Q: What does PBEsol give for LuAsO₃ [No. 167] (remark: without LO-TO splitting)?
A: The top zone-centre optical mode is 559 cm⁻¹.

Q: What does r²SCAN+rVV10 give for cubic strontium fluoride (remark: without LO-TO splitting)?
A: The top zone-centre optical mode is 295 cm⁻¹.
Measurements on it find a highest zone-centre phonon of 383 cm⁻¹ (fluorite, 300 K).

Q: What does PBEsol give for lithium calcium silicate [No. 121] (remark: without LO-TO splitting)?
A: The top zone-centre optical mode is 869 cm⁻¹.

Q: What does PBEsol give for cesium hexaiodotellurate [No. 225] (remark: without LO-TO splitting)?
A: The top zone-centre optical mode is 163 cm⁻¹.

Q: What does PBEsol give for sodium hexafluoroantimonate(V) [No. 225] (under 5 GPa pressure) (remark: without LO-TO splitting)?
A: The top zone-centre optical mode is 707 cm⁻¹.

Task: estimate the PBEsol result for zinc-blende gallium antimonide (remark: without LO-TO splitting).
Answer: top zone-centre optical mode 220 cm⁻¹
In experiments on it, the highest zone-centre phonon is 225.6 cm⁻¹ (zinc blende, Raman scattering).

Q: What does PBEsol give for rock-salt MgS [Fm-3m] (remark: without LO-TO splitting)?
A: The top zone-centre optical mode is 244 cm⁻¹.
Experiment gives MgS (Fm-3m) a highest zone-centre phonon of 240 cm⁻¹ (infrared spectroscopy).

Task: estimate the PBEsol result for Ta3HfC4 [P4/mmm] (remark: without LO-TO splitting).
Answer: top zone-centre optical mode 643 cm⁻¹

Task: estimate the PET-OMAD-S (machine-learned potential) result for L21 TiNi₂Ga (remark: without LO-TO splitting).
Answer: top zone-centre optical mode 250 cm⁻¹

Q: What does PBEsol give for TiWN [No. 156] (remark: without LO-TO splitting)?
A: The top zone-centre optical mode is 613 cm⁻¹.

Task: estimate the PBEsol result for 6H-silicon carbide (remark: without LO-TO splitting).
Answer: top zone-centre optical mode 931 cm⁻¹
When SiC (3-layer polytype, F-43m) is measured, the highest zone-centre phonon is 795 cm⁻¹ (Raman).

Task: estimate the PBEsol result for K2NiF4-type potassium tetrafluorozincate (remark: without LO-TO splitting).
Answer: top zone-centre optical mode 423 cm⁻¹